BLYP predicts that hexagonal TiCu [P$\bar{6}$m2] has a lowest optical-branch frequency at the BZ center (negative for an imaginary mode) of 104.5 cm-1. HSE06@PBE gives tetragonal PbMgO$_2$ [P4mm] a theoretical min. direct gap of 3.298 eV. PBEsol predicts that rhombohedral BiRuFe$_2$O$_6$ [R3] (at 2.5 GPa) (remark: not the ground state) has a lattice constant a of 5.219 Å, a unit-cell parameter c of 13.66 Å, a mass density of 8.001 g/cm³, a mean distance to the closest neighbouring atom of 1.976 Å, a minimum distance from O to its nearest neighbors of 1.904 Å and a maximum distance from O to its first-shell neighbors of 2.269 Å. MACE-MPA-0 (machine-learned potential) predicts that Zn2InSc3O8 [R-3m] has an elastic modulus C$_{44}$ of 55.13 GPa, a Poisson's ratio (Hill) of 0.312, a polycrystalline longitudinal elastic wave velocity v$_l$ of 6.976 km/s, a polycrystalline shear wave velocity of 3.643 km/s and a Debye temperature from elastic constants of 523.0 K. PET-OMat-S (machine-learned potential) gives trigonal AuCu$_2$Bi$_3$ [P$\bar{3}$m1] a B$_0$ of 67 GPa. PBE gives cubic Mn$_6$IrFeN$_2$ [Fm$\bar{3}$m] (+2.4% biaxial strain in the (001) plane, other dimensions held) (remark: doubtful) a magnetization M of 0.6 μB/atom. PBE predicts that orthorhombic bismuth vanadate [Cmmm] has an electronic density of states near the Fermi level (within about 0.2 eV) of 0.098 states/eV per atom. rigid-ion Morse (force field) gives cubic barium zirconate [Pm$\bar{3}$m] (-0.8% uniaxial strain along [111]) an E$_{strain}$ of 0.640 meV per atom and a longitudinal stress in uniaxial tension (+) or compression (−) of -1.728 GPa. PW91 gives PbZn3Se2Te2 [Cm] (remark: doubtful: it includes the strain energy of another functional's geometry) a formation energy of -0.4 eV atom⁻¹. PBEsol gives monoclinic Nb$_3$Co$_3$SnGeSi$_2$ [Pm] (+2% uniaxial strain along [100]) a mean atomic volume of 15 A^3/atom. SevenNet-0 (machine-learned potential) predicts that monoclinic Hf$_2$SiN$_4$ [Cc] has a lowest optical-branch frequency at the BZ center (negative for an imaginary mode) of 74.09 cm-1. PBEsol gives tetragonal chromium monoboride (-1% uniaxial strain along [100]) a theoretical band-gap energy of 0.0 eV. Measurements on unstrained CrB (orthorhombic, Bf type, Cmcm) find a band gap of 0 eV (metallic, no gap). PBEsol predicts that rhombohedral Ni$_3$Pb$_2$S$_2$ [R$\bar{3}$m] has a mean atomic volume of 17 A^3/atom. As measured, it has a volume of 17.51 Å³/atom (diffraction). PBE predicts that trigonal AsGa$_3$N$_4$ [P3m1] has a mean atomic volume of 13 A^3/atom. r2SCAN gives orthorhombic ordered GaTe$_{0.25}$Se$_{0.25}$S$_{0.5}$ [Fmm2] (-0.5% uniaxial strain along [001]) a mean atomic volume of 25 A^3/atom. PBE gives CoPdCu [P3m1] a mean atomic volume of 13 A^3/atom. PBEsol predicts that trigonal IrPtCo$_2$Cu$_2$ [P3m1] (+1.5% uniaxial strain along [0001], other dimensions held) has a mean distance to the closest neighbouring atom of 2.545 Å, a minimum distance from Pt to its nearest neighbors of 2.625 Å and a maximum distance from Pt to its first-shell neighbors of 2.706 Å. HSE06 predicts that trigonal In$_2$AlAsSb$_2$ [P3m1] (at 2 GPa) has a theoretical band-gap energy of 0.2 eV. r2SCAN+D4 predicts that rhombohedral Bi$_3$InSe$_3$Te$_3$ [R3m] (remark: doubtful: it includes the strain energy of another functional's geometry) has a formation energy of -0.4 eV atom⁻¹. PET-OMat-S (machine-learned potential) predicts that a 2D sheet of CdGeSe$_2$ has a formation energy of -0.2 eV atom⁻¹. RPBE gives TiWO5 [Amm2] (-2.4% biaxial strain in the (001) plane) an electronic density of states near the Fermi level (within about 0.2 eV) of 0.084 states/eV per atom. r2SCAN+rVV10 predicts that monoclinic ordered W$_{0.5}$Mo$_{0.5}$S$_2$ [P2/m] (remark: doubtful: it includes the strain energy of another functional's geometry) has a formation energy of -0.7 eV atom⁻¹. rSCAN gives Na3LiZn2S4 [Imm2] (at 20 GPa) a theoretical band-gap energy of 2.5 eV. GFN1-xTB (tight binding) gives rhombohedral ordered GaP$_{0.875}$As$_{0.125}$ [R3] (+1% biaxial strain in the (0001) plane) an E$_{strain}$ of 1.527 meV per atom and a direction-averaged in-plane stress σ$_{ip}$ (positive for tension) of 1.146 GPa. PET-OMAD-S (machine-learned potential) gives tetragonal LaAgPb$_5$ [P4/mmm] an elastic modulus C$_{44}$ of 6.28 GPa, a Poisson's ratio (Hill) of 0.429, a polycrystalline longitudinal elastic wave velocity v$_l$ of 2.277 km/s, a polycrystalline shear wave velocity of 0.801 km/s and a Debye temperature from elastic constants of 88.24 K. PBE predicts that orthorhombic MgZn$_2$O$_3$ [Imm2] (+2% uniaxial strain along [010], other dimensions held) has an E$_{strain}$ of 2.778 meV per atom and a longitudinal stress in uniaxial tension (+) or compression (−) of 3.873 GPa. PBEsol predicts that Ga5InN6 [Cm] has a mean atomic volume of 12 A^3/atom. PBE predicts that monoclinic potassium tetrafluoroargentate(II) [C2/m] has a mean atomic volume of 18 A^3/atom. Experiment gives K2AgF4 (Cmce) a volume of 17.95 Å³/atom (200 K, diffraction). PBEsol gives tetragonal silver nickelate [P$\bar{4}$m2] a mean atomic volume of 12 A^3/atom. Experimentally, AgNiO2 (R-3m) has a volume of 11.45 Å³/atom (diffraction). LDA predicts that hexagonal MoNbN$_2$ [P$\bar{6}$m2] has an electronic density of states near the Fermi level (within about 0.2 eV) of 0.459 states/eV per atom and a mean magnitude of the group velocity on the Fermi surface of 3.874 10⁵ m/s. PET-OMat-S+D3(BJ) (machine-learned potential) gives wurtzite CdTe [P63mc] (at 1.5 GPa) (remark: without LO-TO splitting) an ω$_{max}$(Γ) of 157 cm-1. Measurements on CdTe (F-43m) at ambient pressure find a highest zone-centre phonon of 141 cm⁻¹ (Raman scattering). PBEsol predicts that hexagonal Ni$_6$GeSi$_2$ [P$\bar{6}$] (at 9 GPa) has a mean atomic volume of 11 A^3/atom.